GFN1-xTB (tight binding) predicts that SnSi2 [Imma] (-1.5% biaxial strain in the (001) plane) has a strain energy per atom of 3.181 meV atom⁻¹ and a mean biaxial stress (tension positive) of -1.298 GPa. r2SCAN gives LaAuZn2Ge [I4mm] a phonon contribution to the basal-plane electrical resistivity at room temperature of 23.25 uOhm cm, a phonon-limited resistivity along the c axis at room temperature of 30.63 uOhm cm, an electron-phonon coupling parameter of 0.484 and an electron mean free path λ (300 K) of 6.898 nm. r2SCAN predicts that ordered Cd0.4Zn0.6S0.4Se0.6 [R3m, rhombohedral] (-2% biaxial strain in the (11-20) plane) has a computed direct gap Eg,dir of 1.253 eV. HSE06+BSE gives distrontium silicate [I4/mmm, tetragonal] (on the lattice of Ca2SiO4) an index of refraction n at a wavelength of 589 nm accounting for electron-hole attraction of 2.000. Measurements on unstrained Sr2SiO4 (monoclinic, P21/c) find a refractive index of 1.732 (at 589 nm, middle principal value). SevenNet-l3i5 (machine-learned potential) gives rock-salt titanium(IV) carbide a cell volume per atom of 10 Å^3/atom. As measured, it has a volume of 10.13 Å³/atom (diffraction). HSE06 gives ordered Na0.5Li1.5BeTe1.5S0.5 [Cm, monoclinic] a calculated density of 3.733 g cm⁻³, a mean nearest-neighbour distance of 2.460 angstrom, a lattice constant a of 12.89 angstrom, a length of lattice vector b of 5.919 angstrom, a c-axis lattice parameter of 6.328 angstrom and a β (conventional cell) of 118.5 °. MGGAC predicts that Al1 B1 P2 [Pmn21, orthorhombic] (+0.75% uniaxial strain along [100]) has a computed band-gap energy of 1.3 eV. PBEsol gives Ag8CuNi [Cmmm] (+3% biaxial strain in the (001) plane, other dimensions held) (remark: without LO-TO splitting) a top zone-centre optical mode of 185 1/cm. PBEsol gives O8 Si2 Ta1 Y1 [I-4m2, tetragonal] a lowest ω_opt(Γ) (< 0 if imaginary) of 114.9 1/cm, an orientationally averaged electronic relative permittivity εr,∞ of 4.181, a static refractive index n(0) averaged over directions of 2.045 and a birefringence n∥ − n⊥ relative to the optic axis of 0.083. r2SCAN predicts that the zirconium molybdenum carbide ZrMoC [P31m, trigonal] (on the lattice of TiMoC) has a phonon contribution to the basal-plane electrical resistivity at room temperature of 85.26 uOhm cm, a phonon-limited resistivity along the c axis at room temperature of 64.61 uOhm cm, an electron-phonon coupling parameter of 0.451 and an electron mean free path λ (300 K) of 4.162 nm. WC predicts that NbAu5 intermetallic [Cmmm, orthorhombic] (remark: doubtful: the average over energy may be far from the value at the Fermi level itself, and can even change the other way) has a density of states within about 0.2 eV of the Fermi energy of 0.864 states/eV per atom. PBEsol predicts that the lithium magnesium iodide Li2MgI4 [Cmmm, orthorhombic] has a ΔHf of -1.3 eV per atom. PBEsol gives the strontium gallium oxide Sr2GaO4 [I4/mmm, tetragonal] (remark: doubtful: the average over energy may be far from the value at the Fermi level itself, and can even change the other way) a density of states within about 0.2 eV of the Fermi energy of 1.354 states/eV per atom. PBEsol gives ordered Sc0.5In0.5N [C2/m, monoclinic] a lowest ω_opt(Γ) (< 0 if imaginary) of 124.1 1/cm, an orientationally averaged electronic relative permittivity εr,∞ of 9.524 and a static refractive index n(0) averaged over directions of 3.086. LDA predicts that FeTi intermetallic [R-3m, rhombohedral] has a density of states within about 0.4 eV of the Fermi energy of 0.468 states/eV per atom. RS-DDH gives the niobium rhodium silicide NbRhSi [F-43m, cubic] (on the lattice of NbRhGe) a computed direct gap Eg,dir of 1.115 eV.